crystal; space group; system; experiment; method; remark; result
monoclinic ordered W0.75Mo0.25S0.5Te1.5; No. 6; -3.6% uniaxial strain along [100]; -; r²SCAN+D3(BJ); -; "length of lattice vector a 6.031 Å; b 3.432 Å; lattice parameter c 13.93 Å; ρ 8.510 g cm⁻³; mean nearest-neighbour (NN) spacing 2.577 Å; minimum first-shell coordination distance d_min of W 2.400 Å"
SrAl4; I4/mmm; -; a = 4.461, c = 11.209 Å, density = 2.948 g/cm³ (X-ray density); PBEsol; -; "length of lattice vector a 4.413 Å; lattice parameter c 11.20 Å; ρ 2.979 g cm⁻³; mean nearest-neighbour (NN) spacing 2.780 Å; minimum first-shell coordination distance d_min of Sr 3.379 Å; distance from strontium to the furthest atom in its first coordination sphere 3.564 Å"
trigonal VGaC2; No. 156; -1.5% uniaxial strain along [0001]; -; PBE; -; "length of lattice vector a 3.315 Å; lattice parameter c 15.30 Å; ρ 4.952 g cm⁻³; mean nearest-neighbour (NN) spacing 1.915 Å; minimum first-shell coordination distance d_min of C 1.826 Å; distance from carbon to the furthest atom in its first coordination sphere 2.125 Å"
ZnInAlO4; Imma; -3% uniaxial strain along [010]; -; r²SCAN; -; "length of lattice vector a 5.918 Å; b 5.937 Å; lattice parameter c 8.700 Å; ρ 5.893 g cm⁻³; mean nearest-neighbour (NN) spacing 1.967 Å; minimum first-shell coordination distance d_min of O 1.912 Å"
orthorhombic Co3Fe3Mn2; No. 25; +2.4% uniaxial strain along [100]; -; PBEsol; doubtful; "length of lattice vector a 2.491 Å; b 7.760 Å; lattice parameter c 4.199 Å; ρ 9.294 g cm⁻³; mean nearest-neighbour (NN) spacing 2.388 Å; minimum first-shell coordination distance d_min of Fe 2.374 Å"
tetragonal Ga4NPAs2; No. 82; +2% biaxial strain in the (001) plane; -; PBEsol; -; "length of lattice vector a 5.437 Å; lattice parameter c 10.25 Å; ρ 5.191 g cm⁻³; mean nearest-neighbour (NN) spacing 2.166 Å; minimum first-shell coordination distance d_min of P 2.355 Å; distance from phosphorus to the furthest atom in its first coordination sphere 2.355 Å"
tetragonal FeSrO2; No. 123; -; a = 3.991, c = 3.475 Å (diffraction); PBEsol; -; "length of lattice vector a 3.838 Å; lattice parameter c 3.474 Å; ρ 5.694 g cm⁻³; mean nearest-neighbour (NN) spacing 2.086 Å; minimum first-shell coordination distance d_min of O 1.919 Å; distance from oxygen to the furthest atom in its first coordination sphere 1.919 Å"
HfSiO4; C2/m; -; HfSiO4 (tetragonal, I41/amd): density = 7 g/cm³ (298 K); PBEsol; -; "length of lattice vector a 12.11 Å; b 3.729 Å; lattice parameter c 6.900 Å; ρ 6.257 g cm⁻³; mean nearest-neighbour (NN) spacing 1.749 Å; interaxial angle β in the conventional cell 112.8 deg"
orthorhombic ordered Zr0.125Ti0.875Si; No. 47; -; -; PBEsol; -; "length of lattice vector a 4.162 Å; b 7.328 Å; lattice parameter c 7.635 Å; ρ 4.642 g cm⁻³; mean nearest-neighbour (NN) spacing 2.617 Å"
2H graphite (C); -; +1% biaxial strain in the (0001) plane; "unstrained C (graphite, P63/mmc): a = 2.456, c = 6.706 Å; unstrained C (lonsdaleite, P63/mmc): density = 3.51 g/cm³"; r²SCAN+rVV10; -; "length of lattice vector a 2.480 Å; lattice parameter c 6.680 Å; ρ 2.242 g cm⁻³; mean nearest-neighbour (NN) spacing 1.432 Å; minimum first-shell coordination distance d_min of C 1.432 Å; distance from carbon to the furthest atom in its first coordination sphere 1.432 Å"
RbGdPdO3; C2/m; -; -; PBE+U; -; "length of lattice vector a 13.22 Å; b 3.940 Å; lattice parameter c 7.859 Å; interaxial angle β in the conventional cell 104.2 deg"
CaPbZr2S6; Pmm2; -; -; PBEsol; -; "length of lattice vector a 4.889 Å; b 9.807 Å; lattice parameter c 5.207 Å; ρ 4.138 g cm⁻³; mean nearest-neighbour (NN) spacing 2.509 Å"
orthorhombic ordered Zr0.25Ti0.75Si0.5Ge0.5; No. 25; at 12 GPa; -; PBE; -; "length of lattice vector a 3.681 Å; b 7.557 Å; lattice parameter c 4.287 Å; ρ 6.075 g cm⁻³; mean nearest-neighbour (NN) spacing 2.615 Å; minimum first-shell coordination distance d_min of Zr 2.693 Å"
CuInBr4; C2/m; at 1 GPa; -; PBE+D3(BJ); -; "length of lattice vector a 12.28 Å; b 3.858 Å; lattice parameter c 6.599 Å; ρ 5.379 g cm⁻³; mean nearest-neighbour (NN) spacing 2.650 Å; minimum first-shell coordination distance d_min of In 2.637 Å"
Ruddlesden-Popper PbBa2O4; No. 139; -; a = 4.296, c = 13.229 Å (diffraction), density = 7.34 g/cm³ (tetragonal); PBE; -; "length of lattice vector a 4.388 Å; lattice parameter c 13.30 Å; ρ 7.082 g cm⁻³; mean nearest-neighbour (NN) spacing 2.290 Å"
trigonal Pb5SnC4Ge2; No. 156; -; -; PBEsol; -; "length of lattice vector a 3.650 Å; lattice parameter c 22.21 Å; ρ 8.733 g cm⁻³; mean nearest-neighbour (NN) spacing 2.402 Å; minimum first-shell coordination distance d_min of Ge 2.799 Å; distance from germanium to the furthest atom in its first coordination sphere 3.141 Å"
monoclinic ordered Ge0.25Si0.75O2; No. 5; -2.4% biaxial strain in the (001) plane; -; r²SCAN; -; "length of lattice vector a 6.898 Å; b 6.893 Å; lattice parameter c 6.913 Å; ρ 2.878 g cm⁻³; mean nearest-neighbour (NN) spacing 1.626 Å; minimum first-shell coordination distance d_min of O 1.611 Å"
HfTiV2O8; Cmm2; +1% biaxial strain in the (010) plane; -; r²SCAN; -; "length of lattice vector a 6.552 Å; b 6.521 Å; lattice parameter c 6.056 Å; ρ 5.856 g cm⁻³; mean nearest-neighbour (NN) spacing 1.952 Å; minimum first-shell coordination distance d_min of V 1.918 Å"
1T-CrS2; -; -; -; rVV10; -; "length of lattice vector a 3.372 Å; lattice parameter c 5.388 Å; ρ 3.633 g cm⁻³; mean nearest-neighbour (NN) spacing 2.370 Å"
LiV2O4; P21/m; -3% uniaxial strain along [001]; -; PBE; -; "length of lattice vector a 5.054 Å; b 5.809 Å; lattice parameter c 5.136 Å; ρ 3.808 g cm⁻³; mean nearest-neighbour (NN) spacing 1.917 Å; minimum first-shell coordination distance d_min of O 1.854 Å"
tetragonal ZrS2; No. 137; -; ZrS2 (P-3m1): density = 3.82 g/cm³ (pycnometry); PBEsol; -; "length of lattice vector a 4.368 Å; lattice parameter c 6.295 Å; ρ 4.296 g cm⁻³; mean nearest-neighbour (NN) spacing 2.538 Å; minimum distance from Zr to any other atom 2.538 Å"
trigonal MnGeN2; No. 156; +1% biaxial strain in the (0001) plane; unstrained MnGeN2 (MgGeN2 type, orthorhombic, Pna21): density = 5.15 g/cm³ (hydrostatic displacement in CCl4); PBE; not the ground state; "length of lattice vector a 3.074 Å; lattice parameter c 5.614 Å; ρ 5.623 g cm⁻³; mean nearest-neighbour (NN) spacing 1.922 Å; minimum first-shell coordination distance d_min of N 1.903 Å; distance from nitrogen to the furthest atom in its first coordination sphere 2.138 Å"
monoclinic SnGe2N4; No. 6; -; -; PBE; -; "length of lattice vector a 8.269 Å; b 3.225 Å; lattice parameter c 8.330 Å; ρ 5.426 g cm⁻³; mean nearest-neighbour (NN) spacing 1.894 Å; interaxial angle β in the conventional cell 118.2 deg"
hexagonal In2EuAs2; No. 194; -; a = 4.207, c = 17.889 Å (hexagonal, single crystal, 90 K); PBE+U; -; "length of lattice vector a 4.292 Å; lattice parameter c 18.16 Å"
monoclinic AlNa3P2; No. 15; -4.5% biaxial strain in the (001) plane; unstrained AlNa3P2 (orthorhombic, Ibam): density = 1.94 g/cm³ (X-ray density); r²SCAN; -; "length of lattice vector a 8.933 Å; b 12.58 Å; lattice parameter c 6.192 Å; ρ 2.091 g cm⁻³; mean nearest-neighbour (NN) spacing 2.578 Å; minimum first-shell coordination distance d_min of Al 2.394 Å"
Ga2SbAs; P3m1; -; -; PBE; -; "length of lattice vector a 4.239 Å; lattice parameter c 20.73 Å; ρ 5.191 g cm⁻³; mean nearest-neighbour (NN) spacing 2.557 Å; minimum first-shell coordination distance d_min of Sb 2.633 Å; distance from antimony to the furthest atom in its first coordination sphere 2.699 Å"
rhombohedral MgCa; No. 166; R-3m order; -; PBE; -; "length of lattice vector a 3.712 Å; lattice parameter c 16.57 Å; ρ 1.622 g cm⁻³; mean nearest-neighbour (NN) spacing 3.495 Å"
tetragonal NiCr2P; No. 82; -; -; PBE; -; "length of lattice vector a 9.040 Å; lattice parameter c 4.425 Å"
tetragonal ordered Hf0.5Ti0.5N; No. 123; -1.5% biaxial strain in the (001) plane; -; PBEsol; -; "length of lattice vector a 3.049 Å; lattice parameter c 4.390 Å; ρ 10.35 g cm⁻³; mean nearest-neighbour (NN) spacing 2.156 Å; minimum first-shell coordination distance d_min of Ti 2.156 Å; distance from titanium to the furthest atom in its first coordination sphere 2.195 Å"
monoclinic AlInS3; No. 8; -3% uniaxial strain along [010]; -; PBE+D3(BJ); -; "length of lattice vector a 6.341 Å; b 3.565 Å; lattice parameter c 8.985 Å; ρ 3.892 g cm⁻³; mean nearest-neighbour (NN) spacing 2.397 Å; minimum first-shell coordination distance d_min of In 2.455 Å"
orthorhombic Sn2Cu3Ag3; No. 25; -0.5% biaxial strain in the (100) plane; -; PBEsol; -; "length of lattice vector a 4.515 Å; b 5.772 Å; lattice parameter c 4.932 Å; ρ 9.709 g cm⁻³; mean nearest-neighbour (NN) spacing 2.729 Å; minimum first-shell coordination distance d_min of Sn 2.704 Å"
rhombohedral ordered InP0.25As0.75; No. 160; +3% biaxial strain in the (0001) plane; -; PBEsol; -; "length of lattice vector a 4.398 Å; lattice parameter c 41.09 Å; ρ 5.176 g cm⁻³; mean nearest-neighbour (NN) spacing 2.620 Å; minimum first-shell coordination distance d_min of In 2.557 Å; distance from indium to the furthest atom in its first coordination sphere 2.671 Å"